Relaxed structures from a DFT study of Ir on B's site in BAs (F-43m)

They can include metastable forms and reference structures, such as a clean host or a free molecule. Learned potentials proposed many of the starting structures, and made any amorphous part.

A periodic cell (As64B63Ir, charge -1, atomic moments summing to 0.6 μB), relaxed in r2SCAN with forces of up to 0.15 eV/Å left:
128
Lattice="-9.5689 0 9.5689 0 9.5689 9.5689 -9.5689 9.5689 0" pbc="T T T"
B -9.557 7.141 2.422
B -4.78 7.172 2.392
B -11.953 9.56 2.398
B -7.125 9.572 2.446
As -3.583 3.58 3.587
As -5.977 5.972 3.591
As -8.362 8.367 3.597
As -10.753 10.761 3.588
B -9.568 4.8 4.768
B -4.78 4.777 4.789
B 0.001 4.789 4.788
B -11.959 7.179 4.781
B -7.172 7.17 4.794
B -14.351 9.567 4.783
B -9.563 9.564 4.788
B -4.799 9.567 4.77
B -11.955 11.953 4.785
As -5.982 3.578 5.984
As -8.37 5.973 5.984
As -3.583 5.977 5.984
As -10.761 8.369 5.981
As -5.976 8.368 5.983
As -13.157 10.761 5.983
As -8.368 10.762 5.982
As -10.763 13.154 5.982
B -7.18 4.773 7.187
B -14.355 7.177 7.176
B -9.567 7.172 7.178
B -4.777 7.177 7.185
B -11.96 9.565 7.177
B -7.173 9.566 7.178
B -14.358 11.951 7.186
B -9.566 11.959 7.177
B -11.956 14.349 7.182
B -7.178 14.356 7.176
B -9.557 16.715 7.156
As -8.38 3.57 8.38
As -10.764 5.976 8.373
As -5.978 5.976 8.373
As -13.157 8.369 8.374
As -8.37 8.369 8.373
As -3.573 8.378 8.37
As -15.558 10.753 8.383
As -10.764 10.762 8.372
As -5.976 10.762 8.371
As -13.157 13.153 8.374
As -8.37 13.154 8.373
As -10.756 15.544 8.374
B -9.569 4.777 9.569
B -11.96 7.173 9.569
B -7.174 7.174 9.569
B -14.354 9.562 9.573
B -9.567 9.566 9.569
B -4.776 9.569 9.565
B -16.727 11.968 9.59
B -11.961 11.958 9.57
B -7.173 11.958 9.568
B -9.564 14.347 9.571
B -14.347 14.358 9.574
B -11.952 16.735 9.576
B -7.146 16.706 9.569
As -10.758 3.57 10.758
As -13.156 5.975 10.765
As -8.373 5.975 10.763
As -15.55 8.366 10.77
As -10.765 8.368 10.765
As -5.974 8.373 10.761
As -13.157 10.76 10.764
As -8.37 10.762 10.765
As -3.572 10.762 10.754
As -15.535 13.169 10.764
As -10.761 13.152 10.763
As -5.976 13.153 10.764
As -13.155 15.547 10.76
As -8.364 15.537 10.768
As -10.775 17.851 10.842
As -17.825 10.828 10.915
B -11.952 4.776 11.955
B -9.567 7.173 11.96
B -4.778 7.18 11.959
B -11.961 9.566 11.962
B -7.173 9.566 11.96
B -19.118 11.986 12
B -14.35 11.962 11.96
B -9.568 11.958 11.962
B -4.776 11.951 11.955
B -7.173 14.341 11.963
B -16.742 14.356 11.964
B -11.957 14.356 11.956
As -13.156 13.163 13.148
As -10.765 5.977 13.156
As -13.158 8.368 13.158
As -8.373 8.371 13.157
As -15.53 10.762 13.175
As -10.765 10.762 13.157
As -5.978 10.763 13.156
As -17.942 13.179 13.179
As -8.37 13.152 13.159
As -10.761 15.541 13.163
As -15.546 15.554 13.154
As -13.156 17.946 13.16
B -11.967 11.967 14.341
B -11.955 7.177 14.354
B -7.175 7.176 14.352
B -9.571 9.566 14.355
B -7.181 11.949 14.358
B -16.744 11.965 14.356
B -14.353 14.357 14.35
As -13.204 10.762 15.5
As -15.554 13.162 15.549
As -10.764 13.196 15.507
As -17.944 15.537 15.536
As -13.158 15.556 15.545
As -15.543 17.942 15.542
As -10.765 8.373 15.555
As -8.379 10.757 15.559
B -12.038 9.578 16.66
B -14.361 11.968 16.739
B -9.576 12.018 16.681
B -11.967 14.362 16.739
B -16.739 19.12 16.742
As -11.019 10.989 17.693
As -13.201 13.202 17.943
As -15.542 15.541 17.945
As -17.867 17.818 17.895
Ir -9.65 9.732 19.026
B -12.027 12.027 19.125
B -14.371 14.371 19.136

A periodic cell (As64B63Ir, charge +1, atomic moments summing to 0.7 μB), relaxed in r2SCAN with forces of up to 0.16 eV/Å left:
128
Lattice="-9.5689 0 9.5689 0 9.5689 9.5689 -9.5689 9.5689 0" pbc="T T T"
B -4.789 4.789 0.006
B -7.153 7.154 0.01
B -0.001 2.422 2.42
B -9.558 7.138 2.423
B -7.122 9.559 2.439
As -3.587 3.585 3.582
As -5.98 5.979 3.584
As -8.373 8.374 3.592
As -10.758 10.758 3.588
B -4.787 0.011 4.785
B -2.39 2.389 4.777
B -9.559 4.786 4.78
B -4.784 4.782 4.779
B -0.01 4.788 4.785
B -11.961 7.177 4.787
B -7.176 7.175 4.781
B -9.567 9.567 4.786
B -4.785 9.558 4.781
B -7.175 11.962 4.788
As -5.98 3.586 5.977
As -8.37 5.981 5.979
As -3.588 5.978 5.976
As -10.763 8.372 5.981
As -5.983 8.37 5.978
As -13.152 10.767 5.978
As -8.373 10.764 5.98
As -10.766 13.153 5.977
B -9.561 2.429 7.132
B -2.445 9.559 7.119
B -7.153 0.012 7.15
B -4.781 2.392 7.171
B -11.962 4.79 7.174
B -7.176 4.783 7.172
B -2.393 4.78 7.169
B -14.351 7.179 7.176
B -9.568 7.175 7.174
B -4.787 7.174 7.17
B -0.014 7.154 7.15
B -11.959 9.569 7.174
B -7.178 9.567 7.173
B -9.569 11.96 7.173
B -4.792 11.962 7.172
B -7.18 14.353 7.176
As -8.373 3.591 8.372
As -10.763 5.981 8.371
As -5.982 5.98 8.367
As -13.152 8.373 8.371
As -8.373 8.371 8.37
As -3.598 8.372 8.368
As -15.539 10.765 8.372
As -10.764 10.765 8.37
As -5.984 10.763 8.369
As -13.155 13.156 8.368
As -8.374 13.154 8.37
As -10.766 15.539 8.37
Ir -9.589 0.059 9.591
B -7.132 2.43 9.559
B -9.567 4.785 9.565
B -4.783 4.786 9.556
B -2.43 7.137 9.554
B -11.959 7.175 9.566
B -7.177 7.174 9.564
B -14.346 9.57 9.565
B -9.568 9.568 9.565
B -4.791 9.565 9.563
B -11.96 11.961 9.564
B -7.177 11.96 9.565
B -2.426 11.991 9.568
B -9.57 14.348 9.565
As -10.76 3.591 10.756
As -13.154 5.98 10.763
As -8.373 5.981 10.761
As -15.536 8.374 10.762
As -10.764 8.372 10.761
As -5.985 8.371 10.76
As -13.152 10.765 10.761
As -8.372 10.764 10.761
As -3.596 10.759 10.755
As -15.522 13.183 10.768
As -10.764 13.153 10.761
As -5.982 13.154 10.762
As -13.179 15.527 10.768
As -8.374 15.537 10.761
As -17.766 10.892 10.91
As -10.89 17.791 10.882
B -11.96 4.781 11.956
B -7.176 4.79 11.958
B -14.349 7.174 11.959
B -9.57 7.175 11.956
B -4.789 7.177 11.957
B -11.959 9.567 11.956
B -7.177 9.569 11.957
B -2.422 9.572 11.985
B -14.346 11.962 11.958
B -9.568 11.96 11.957
B -4.784 11.959 11.956
B -7.174 14.35 11.959
B -11.96 14.35 11.957
As -10.765 10.764 13.15
As -10.766 5.98 13.15
As -13.155 8.371 13.151
As -8.374 8.372 13.15
As -15.519 10.771 13.183
As -5.982 10.765 13.151
As -17.935 13.179 13.177
As -13.156 13.159 13.153
As -8.372 13.155 13.152
As -10.771 15.528 13.176
As -15.55 15.55 13.156
As -13.178 17.935 13.175
B -11.963 7.173 14.345
B -7.179 7.179 14.348
B -9.569 9.568 14.343
B -11.962 11.962 14.343
B -7.175 11.961 14.348
B -14.354 14.354 14.35
As -10.767 8.374 15.534
As -13.187 10.771 15.516
As -8.376 10.764 15.536
As -15.551 13.161 15.548
As -10.772 13.182 15.52
As -17.938 15.536 15.533
As -13.16 15.55 15.547
As -15.535 17.936 15.532
As -10.917 10.892 17.766
As -17.842 17.839 17.839
As -13.182 13.18 17.932
As -15.536 15.536 17.934

A periodic cell (As27B26Ir, charge +2), relaxed in HSE06:
54
Lattice="-7.1767 0 7.1767 0 7.1767 7.1767 -7.1767 7.1767 0" pbc="T T T"
Ir -7.185 7.167 0.095
B -2.438 0.028 2.41
B -0.035 2.425 2.413
B -2.404 4.772 2.379
B -4.756 7.134 2.412
As -3.598 3.581 3.573
As -5.997 5.977 3.585
As -8.374 8.362 3.585
B -4.786 0.029 4.759
B -2.4 2.385 4.768
B -4.796 4.777 4.768
B -0.038 4.77 4.76
B -2.409 7.133 4.76
B -7.186 7.17 4.777
B -4.796 9.561 4.784
As -5.996 3.597 5.965
As -8.38 5.976 5.968
As -3.618 5.978 5.964
As -10.756 8.36 5.964
As -5.992 8.363 5.968
As -8.375 10.74 5.965
B -4.762 2.416 7.118
B -2.433 4.746 7.117
B -7.187 4.783 7.166
B -9.574 7.166 7.167
B -4.798 7.172 7.167
B -7.185 9.554 7.167
B -2.422 9.584 7.17
B -4.771 11.931 7.169
As -8.382 3.592 8.35
As -10.764 5.968 8.349
As -3.608 8.371 8.348
As -5.989 10.746 8.348
As -5.994 5.979 8.354
As -8.379 8.359 8.354
As -10.774 10.757 8.386
As -12.997 8.537 8.523
As -8.552 12.977 8.521
B -4.806 4.788 9.559
B -7.186 7.169 9.553
B -9.566 9.549 9.559
B -4.791 9.566 9.555
B -7.159 11.914 9.588
As -8.38 5.972 10.734
As -5.992 8.367 10.734
As -10.76 8.377 10.77
As -8.392 10.742 10.769
As -13.157 10.773 10.77
As -10.787 13.137 10.769
B -7.157 9.569 11.937
B -9.576 11.953 11.962
As -8.488 8.472 13.039
As -13.059 13.042 13.038
As -10.774 10.757 13.144

A periodic cell (As27B26Ir, charge -1, net moment 1 μB), relaxed in HSE06:
54
Lattice="-7.1767 0 7.1767 0 7.1767 7.1767 -7.1767 7.1767 0" pbc="T T T"
B -2.445 2.461 0.026
B -4.722 4.728 0.026
B -4.789 2.385 2.422
B -7.174 4.796 2.409
B -9.553 7.18 2.407
B -4.79 7.186 2.407
B -7.169 9.57 2.409
As -3.583 3.594 3.606
As -5.977 5.988 3.597
As -8.366 8.378 3.597
B -7.203 2.446 4.772
B -9.566 4.789 4.798
B -4.782 4.795 4.811
B -11.915 7.151 4.775
B -7.172 7.183 4.803
B -9.562 9.571 4.811
B -4.777 9.577 4.798
As -5.989 3.594 5.988
As -8.37 5.986 5.991
As -3.579 6.001 5.99
As -10.764 8.364 5.99
As -5.973 8.38 5.991
As -8.354 10.771 5.988
B -4.796 2.385 7.182
B -7.175 4.792 7.199
B -9.565 7.178 7.2
B -4.778 7.187 7.199
B -7.168 9.573 7.199
B -9.547 11.98 7.182
As -8.372 3.593 8.386
As -10.766 5.981 8.385
As -5.977 5.99 8.389
As -13.148 8.393 8.44
As -8.366 8.375 8.389
As -3.577 8.384 8.385
As -10.76 10.771 8.364
As -5.971 10.772 8.386
As -8.372 13.149 8.44
B -9.554 4.803 9.598
B -7.172 7.183 9.601
B -9.568 9.579 9.579
B -11.952 11.963 9.579
As -8.358 5.994 10.806
As -10.778 8.374 10.752
As -5.985 8.371 10.806
As -13.157 10.751 10.751
As -8.363 10.791 10.75
As -10.742 13.168 10.752
B -14.316 11.919 11.949
B -9.605 7.214 11.951
As -8.589 8.616 13.054
As -12.933 12.927 13.055
As -10.76 10.771 13.177
Ir -7.173 7.183 14.088

A periodic cell (As27B26Ir, charge +1, net moment 1 μB), relaxed in HSE06:
54
Lattice="-7.1767 0 7.1767 0 7.1767 7.1767 -7.1767 7.1767 0" pbc="T T T"
B -2.442 2.446 0.018
B -4.732 4.732 0.018
B -2.411 0.022 2.406
B -4.789 2.388 2.412
B -0.014 2.415 2.406
B -7.161 4.763 2.406
B -2.385 4.79 2.412
B -4.764 7.157 2.405
As -3.587 3.589 3.592
As -5.985 5.985 3.586
As -8.366 8.371 3.586
B -7.178 2.422 4.775
B -9.566 4.787 4.793
B -4.788 4.789 4.785
B -11.937 7.183 4.777
B -7.176 7.178 4.786
B -2.414 7.172 4.778
B -9.563 9.566 4.785
B -4.785 9.568 4.793
B -7.173 11.933 4.774
As -5.99 3.605 5.976
As -8.369 5.984 5.977
As -3.603 5.991 5.977
As -10.748 8.365 5.977
As -5.982 8.371 5.977
As -8.361 10.75 5.976
B -4.767 2.411 7.14
B -2.407 4.768 7.14
B -7.178 4.794 7.184
B -9.561 7.174 7.185
B -4.79 7.181 7.185
B -7.173 9.561 7.184
As -8.376 3.603 8.369
As -10.751 5.974 8.369
As -5.984 5.987 8.374
As -8.367 8.368 8.374
As -3.6 8.381 8.369
As -10.764 10.766 8.377
As -5.976 10.752 8.369
As -13.047 8.484 8.482
As -8.481 13.048 8.482
B -4.788 4.79 9.569
B -7.176 7.178 9.582
B -9.563 9.565 9.569
As -8.361 5.987 10.777
As -10.764 8.379 10.763
As -5.99 8.368 10.777
As -13.152 10.762 10.76
As -8.376 10.769 10.76
As -10.763 13.153 10.763
As -8.547 8.557 13.068
As -12.98 12.974 13.066
As -10.764 10.766 13.157
Ir -7.175 7.177 14.285

A periodic cell (As27B26Ir, charge -2), relaxed in HSE06 with forces of up to 0.25 eV/Å left:
54
Lattice="-7.1767 0 7.1767 0 7.1767 7.1767 -7.1767 7.1767 0" pbc="T T T"
B -7.174 4.805 2.412
B -9.542 7.177 2.408
B -4.795 7.196 2.407
B -7.164 9.568 2.411
As -3.58 3.599 3.587
As -5.973 5.991 3.596
As -8.365 8.383 3.596
B -9.567 4.788 4.787
B -4.774 4.794 4.811
B -7.168 7.187 4.803
B -9.564 9.579 4.811
As -5.986 3.582 5.978
As -8.371 5.986 5.982
As -3.56 6.006 5.979
As -10.778 8.368 5.979
As -5.965 8.389 5.982
As -8.351 10.791 5.978
B -9.593 2.44 7.17
B -11.922 4.756 7.169
B -7.171 4.79 7.187
B -9.569 7.184 7.187
B -4.768 7.19 7.187
B -11.987 9.55 7.195
B -7.166 9.584 7.186
B -9.529 11.999 7.194
As -10.758 10.775 8.349
As -8.365 3.579 8.369
As -10.784 5.99 8.367
As -5.971 5.992 8.375
As -8.365 8.382 8.375
As -3.553 8.383 8.368
As -5.972 10.795 8.37
As -13.177 8.371 8.451
As -8.338 13.177 8.451
B -9.553 4.807 9.564
B -7.168 7.187 9.585
B -9.566 9.584 9.572
B -4.784 9.566 9.565
B -11.948 11.966 9.572
As -10.776 8.373 10.739
As -13.159 10.758 10.74
As -8.355 10.791 10.742
As -10.739 13.176 10.74
As -8.364 5.993 10.782
As -5.973 8.381 10.783
B -9.601 7.22 11.921
B -7.199 9.621 11.922
B -14.316 11.928 11.92
B -11.914 14.329 11.922
B -11.947 9.586 11.962
As -8.566 8.599 12.994
As -12.949 12.95 12.994
As -10.757 10.775 13.172
Ir -7.17 7.186 14.094

A periodic cell (As27B26Ir, net moment 2 μB), relaxed in HSE06:
54
Lattice="-7.1767 0 7.1767 0 7.1767 7.1767 -7.1767 7.1767 0" pbc="T T T"
B -4.784 2.392 2.392
B -7.164 4.763 2.429
B -9.587 7.191 2.428
B -4.765 7.164 2.428
B -7.188 9.593 2.429
As -3.588 3.589 3.589
As -5.98 5.981 3.604
As -8.372 8.375 3.604
B -9.571 4.783 4.79
B -4.78 4.783 4.802
B -7.176 7.178 4.8
B -9.572 9.572 4.802
B -4.781 9.573 4.79
As -5.992 3.587 5.979
As -8.376 5.979 5.982
As -3.583 5.993 5.981
As -10.769 8.363 5.981
As -5.976 8.377 5.982
As -8.361 10.768 5.979
B -4.79 2.39 7.17
B -7.178 4.785 7.184
B -2.385 4.789 7.17
B -9.572 7.174 7.184
B -4.78 7.181 7.184
B -7.174 9.57 7.184
As -8.373 3.584 8.364
As -10.773 5.979 8.364
As -5.98 5.984 8.368
As -8.372 8.372 8.368
As -3.579 8.377 8.364
As -10.764 10.766 8.372
As -5.979 10.771 8.364
As -13.078 8.459 8.527
As -8.451 13.073 8.527
B -9.568 4.787 9.569
B -4.787 4.789 9.571
B -7.176 7.178 9.57
B -9.565 9.566 9.571
As -8.369 5.983 10.759
As -10.762 8.372 10.762
As -5.983 8.373 10.759
As -13.159 10.767 10.761
As -8.37 10.765 10.761
As -10.766 13.161 10.762
B -9.593 7.181 11.931
B -4.759 7.175 11.931
B -7.181 9.599 11.929
B -14.348 11.933 11.929
As -8.515 8.527 13.019
As -13.014 13.005 13.019
As -10.764 10.766 13.165
Ir -7.176 7.177 14.304
B -9.594 9.6 14.342
B -11.935 11.933 14.343

A periodic cell (As27B26Ir), relaxed in HSE06:
54
Lattice="-7.1767 0 7.1767 0 7.1767 7.1767 -7.1767 7.1767 0" pbc="T T T"
B -2.48 2.485 0.046
B -4.695 4.694 0.046
B -2.388 0.007 2.385
B -4.798 2.379 2.439
B -7.174 4.788 2.385
B -2.377 4.8 2.439
B -4.787 7.172 2.385
As -3.588 3.589 3.607
As -5.984 5.985 3.578
As -8.368 8.37 3.578
B -7.212 2.444 4.787
B -9.566 4.789 4.79
B -4.792 4.795 4.794
B -11.925 7.148 4.793
B -7.176 7.178 4.785
B -2.428 7.208 4.793
B -9.56 9.56 4.794
B -4.786 9.566 4.79
B -7.14 11.911 4.787
As -5.994 3.605 5.98
As -8.37 5.985 5.98
As -3.6 5.996 5.982
As -10.753 8.359 5.982
As -5.982 8.37 5.98
As -8.358 10.75 5.981
B -4.782 2.398 7.151
B -7.181 4.796 7.194
B -2.394 4.781 7.151
B -9.561 7.172 7.194
B -4.791 7.183 7.194
B -7.171 9.559 7.194
As -8.38 3.607 8.385
As -10.748 5.972 8.385
As -5.985 5.988 8.386
As -13.121 8.412 8.403
As -8.367 8.367 8.386
As -3.604 8.384 8.385
As -5.972 10.748 8.385
As -10.764 10.766 8.361
As -8.408 13.12 8.403
B -7.179 2.391 9.561
B -7.176 7.178 9.603
B -9.571 9.574 9.569
B -11.958 11.958 9.569
As -10.779 8.375 10.747
As -13.155 10.743 10.742
As -8.374 10.789 10.742
As -10.75 13.157 10.748
As -8.353 5.995 10.815
As -5.999 8.36 10.815
As -8.613 8.634 13.11
As -12.916 12.898 13.111
As -10.764 10.766 13.158
Ir -7.177 7.179 14.073

A periodic cell (As27B26Ir, charge +2), relaxed in DD-RSH-CAM with forces of up to 0.11 eV/Å left:
54
Lattice="-7.1767 0 7.1767 0 7.1767 7.1767 -7.1767 7.1767 0" pbc="T T T"
Ir -7.185 7.167 0.095
B -2.438 0.028 2.41
B -0.035 2.425 2.413
B -2.404 4.772 2.379
B -4.756 7.134 2.412
As -3.598 3.581 3.573
As -5.997 5.977 3.585
As -8.374 8.362 3.585
B -4.786 0.029 4.759
B -2.4 2.385 4.768
B -4.796 4.777 4.768
B -0.038 4.77 4.76
B -2.409 7.133 4.76
B -7.186 7.17 4.777
B -4.796 9.561 4.784
As -5.996 3.597 5.965
As -8.38 5.976 5.968
As -3.618 5.978 5.964
As -10.756 8.36 5.964
As -5.992 8.363 5.968
As -8.375 10.74 5.965
B -4.762 2.416 7.118
B -2.433 4.746 7.117
B -7.187 4.783 7.166
B -9.574 7.166 7.167
B -4.798 7.172 7.167
B -7.185 9.554 7.167
B -2.422 9.584 7.17
B -4.771 11.931 7.169
As -8.382 3.592 8.35
As -10.764 5.968 8.349
As -3.608 8.371 8.348
As -5.989 10.746 8.348
As -5.994 5.979 8.354
As -8.379 8.359 8.354
As -10.774 10.757 8.386
As -12.997 8.537 8.523
As -8.552 12.977 8.521
B -4.806 4.788 9.559
B -7.186 7.169 9.553
B -9.566 9.549 9.559
B -4.791 9.566 9.555
B -7.159 11.914 9.588
As -8.38 5.972 10.734
As -5.992 8.367 10.734
As -10.76 8.377 10.77
As -8.392 10.742 10.769
As -13.157 10.773 10.77
As -10.787 13.137 10.769
B -7.157 9.569 11.937
B -9.576 11.953 11.962
As -8.488 8.472 13.039
As -13.059 13.042 13.038
As -10.774 10.757 13.144

A periodic cell (As27B26Ir, charge -1, net moment 1 μB), relaxed in DD-RSH-CAM:
54
Lattice="-7.1767 0 7.1767 0 7.1767 7.1767 -7.1767 7.1767 0" pbc="T T T"
B -2.446 2.462 0.028
B -4.721 4.727 0.028
B -4.79 2.385 2.423
B -7.174 4.798 2.407
B -9.551 7.18 2.406
B -4.792 7.186 2.405
B -7.169 9.568 2.408
As -3.584 3.594 3.606
As -5.978 5.988 3.597
As -8.365 8.377 3.597
B -7.204 2.446 4.773
B -9.565 4.789 4.799
B -4.782 4.795 4.812
B -11.915 7.151 4.775
B -7.172 7.183 4.805
B -9.561 9.57 4.812
B -4.778 9.576 4.799
As -5.99 3.595 5.988
As -8.37 5.986 5.992
As -3.58 6.002 5.989
As -10.763 8.363 5.99
As -5.973 8.38 5.991
As -8.353 10.771 5.988
B -4.797 2.384 7.181
B -7.175 4.793 7.201
B -9.565 7.178 7.201
B -4.778 7.187 7.201
B -7.168 9.572 7.2
B -9.546 11.981 7.18
As -8.372 3.593 8.387
As -10.766 5.981 8.386
As -5.977 5.99 8.39
As -13.151 8.39 8.436
As -8.366 8.375 8.39
As -3.577 8.384 8.386
As -10.759 10.771 8.364
As -5.971 10.772 8.387
As -8.369 13.152 8.435
B -9.554 4.803 9.6
B -7.172 7.183 9.603
B -9.567 9.579 9.579
B -11.952 11.963 9.579
As -8.358 5.994 10.807
As -10.778 8.375 10.751
As -5.985 8.371 10.808
As -13.156 10.751 10.75
As -8.363 10.791 10.75
As -10.742 13.167 10.752
B -14.316 11.919 11.949
B -9.605 7.214 11.951
As -8.592 8.619 13.053
As -12.929 12.923 13.054
As -10.76 10.771 13.176
Ir -7.173 7.183 14.081

A periodic cell (As27B26Ir, charge +1, net moment 1 μB), relaxed in DD-RSH-CAM:
54
Lattice="-7.1767 0 7.1767 0 7.1767 7.1767 -7.1767 7.1767 0" pbc="T T T"
B -2.441 2.445 0.018
B -4.733 4.733 0.018
B -2.41 0.023 2.405
B -4.789 2.389 2.413
B -0.014 2.414 2.405
B -7.161 4.764 2.405
B -2.385 4.79 2.412
B -4.765 7.156 2.405
As -3.587 3.589 3.592
As -5.986 5.985 3.585
As -8.365 8.37 3.586
B -7.178 2.421 4.776
B -9.566 4.787 4.793
B -4.788 4.789 4.785
B -11.938 7.183 4.779
B -7.176 7.178 4.787
B -2.413 7.172 4.779
B -9.563 9.566 4.785
B -4.785 9.568 4.793
B -7.173 11.934 4.776
As -5.991 3.606 5.976
As -8.369 5.985 5.977
As -3.604 5.991 5.976
As -10.748 8.364 5.977
As -5.982 8.371 5.977
As -8.36 10.75 5.976
B -4.768 2.41 7.139
B -2.407 4.769 7.138
B -7.178 4.794 7.185
B -9.561 7.174 7.185
B -4.79 7.181 7.185
B -7.173 9.561 7.185
As -8.376 3.603 8.368
As -10.751 5.974 8.368
As -5.984 5.988 8.374
As -8.367 8.368 8.374
As -3.601 8.381 8.368
As -10.764 10.766 8.379
As -5.976 10.752 8.368
As -13.049 8.483 8.479
As -8.48 13.05 8.479
B -4.789 4.79 9.57
B -7.176 7.178 9.582
B -9.563 9.565 9.57
As -8.361 5.987 10.777
As -10.764 8.38 10.763
As -5.99 8.368 10.777
As -13.151 10.762 10.76
As -8.377 10.769 10.76
As -10.764 13.152 10.763
As -8.545 8.555 13.069
As -12.982 12.976 13.068
As -10.764 10.766 13.157
Ir -7.175 7.177 14.287

A periodic cell (As27B26Ir, charge -2), relaxed in DD-RSH-CAM with forces of up to 0.37 eV/Å left:
54
Lattice="-7.1767 0 7.1767 0 7.1767 7.1767 -7.1767 7.1767 0" pbc="T T T"
B -7.175 4.807 2.41
B -9.54 7.176 2.406
B -4.798 7.197 2.405
B -7.163 9.566 2.409
As -3.58 3.599 3.585
As -5.973 5.991 3.595
As -8.364 8.383 3.595
B -9.566 4.788 4.788
B -4.774 4.794 4.81
B -7.168 7.187 4.803
B -9.563 9.579 4.81
As -5.986 3.583 5.977
As -8.371 5.986 5.982
As -3.561 6.005 5.979
As -10.777 8.369 5.979
As -5.965 8.389 5.982
As -8.351 10.79 5.977
B -9.594 2.441 7.173
B -11.92 4.755 7.173
B -7.171 4.79 7.187
B -9.569 7.184 7.188
B -4.768 7.191 7.188
B -11.987 9.55 7.194
B -7.166 9.584 7.187
B -9.528 12 7.193
As -8.365 3.578 8.371
As -10.784 5.99 8.369
As -5.972 5.993 8.376
As -13.182 8.366 8.443
As -8.365 8.382 8.376
As -3.554 8.383 8.37
As -10.758 10.775 8.351
As -5.972 10.795 8.371
As -8.333 13.182 8.443
B -9.552 4.808 9.565
B -7.168 7.187 9.587
B -9.565 9.584 9.574
B -4.785 9.565 9.566
B -11.949 11.967 9.573
As -10.775 8.373 10.74
As -13.159 10.759 10.742
As -8.355 10.79 10.743
As -10.74 13.176 10.741
As -8.365 5.992 10.783
As -5.972 8.382 10.784
B -9.601 7.219 11.923
B -7.198 9.62 11.924
B -14.316 11.929 11.922
B -11.914 14.331 11.924
B -11.947 9.585 11.963
As -8.57 8.603 12.995
As -12.945 12.946 12.995
As -10.757 10.775 13.172
Ir -7.17 7.186 14.087

A periodic cell (As27B26Ir, net moment 2 μB), relaxed in DD-RSH-CAM:
54
Lattice="-7.1767 0 7.1767 0 7.1767 7.1767 -7.1767 7.1767 0" pbc="T T T"
B -4.784 2.392 2.392
B -7.164 4.764 2.429
B -9.586 7.192 2.428
B -4.766 7.164 2.428
B -7.188 9.592 2.429
As -3.588 3.59 3.588
As -5.981 5.981 3.604
As -8.372 8.375 3.604
B -9.571 4.783 4.791
B -4.78 4.783 4.801
B -7.176 7.178 4.8
B -9.572 9.572 4.801
B -4.781 9.573 4.791
As -5.992 3.587 5.979
As -8.376 5.979 5.982
As -3.583 5.993 5.98
As -10.769 8.363 5.98
As -5.976 8.377 5.982
As -8.361 10.768 5.979
B -4.791 2.389 7.169
B -7.178 4.785 7.184
B -2.385 4.79 7.169
B -9.572 7.174 7.184
B -4.781 7.181 7.184
B -7.174 9.57 7.184
As -8.373 3.583 8.364
As -10.774 5.978 8.363
As -5.98 5.984 8.368
As -8.372 8.372 8.368
As -3.578 8.377 8.363
As -10.764 10.766 8.374
As -5.979 10.772 8.364
As -13.079 8.458 8.525
As -8.449 13.075 8.525
B -9.568 4.787 9.569
B -4.788 4.79 9.572
B -7.176 7.178 9.57
B -9.564 9.566 9.572
As -8.369 5.982 10.759
As -10.762 8.372 10.762
As -5.983 8.373 10.759
As -13.159 10.767 10.761
As -8.37 10.765 10.761
As -10.767 13.16 10.762
B -7.172 4.757 11.93
B -9.592 7.179 11.932
B -4.76 7.176 11.932
B -7.18 9.598 11.93
As -8.514 8.526 13.02
As -13.015 13.006 13.02
As -10.764 10.766 13.165
Ir -7.176 7.177 14.306
B -9.593 9.599 14.342
B -11.936 11.934 14.342

A periodic cell (As27B26Ir), relaxed in DD-RSH-CAM:
54
Lattice="-7.1767 0 7.1767 0 7.1767 7.1767 -7.1767 7.1767 0" pbc="T T T"
B -2.481 2.485 0.047
B -4.694 4.693 0.047
B -2.387 0.007 2.384
B -4.799 2.379 2.44
B -7.174 4.79 2.383
B -2.377 4.8 2.44
B -4.789 7.172 2.384
As -3.588 3.589 3.607
As -5.985 5.986 3.577
As -8.367 8.37 3.577
B -7.212 2.444 4.788
B -9.566 4.789 4.791
B -4.792 4.795 4.794
B -11.925 7.148 4.794
B -7.176 7.178 4.785
B -2.427 7.208 4.794
B -9.56 9.56 4.794
B -4.786 9.566 4.791
B -7.14 11.912 4.788
As -5.995 3.605 5.98
As -8.37 5.985 5.98
As -3.6 5.996 5.981
As -10.752 8.359 5.981
As -5.982 8.37 5.98
As -8.358 10.75 5.98
B -4.782 2.398 7.15
B -2.393 4.781 7.15
B -7.181 4.796 7.194
B -9.56 7.172 7.195
B -4.792 7.183 7.195
B -7.171 9.559 7.194
As -8.38 3.608 8.385
As -10.748 5.972 8.386
As -5.985 5.988 8.387
As -13.123 8.41 8.4
As -8.367 8.367 8.387
As -3.604 8.384 8.386
As -5.972 10.748 8.385
As -10.764 10.766 8.361
As -8.406 13.123 8.4
B -7.178 2.389 9.56
B -7.176 7.178 9.604
B -9.571 9.574 9.569
B -11.958 11.958 9.569
As -10.779 8.376 10.748
As -13.155 10.743 10.742
As -8.374 10.789 10.742
As -10.749 13.157 10.748
As -8.353 5.995 10.816
As -6 8.36 10.816
As -8.613 8.634 13.112
As -12.916 12.898 13.113
As -10.764 10.766 13.157
Ir -7.177 7.179 14.07
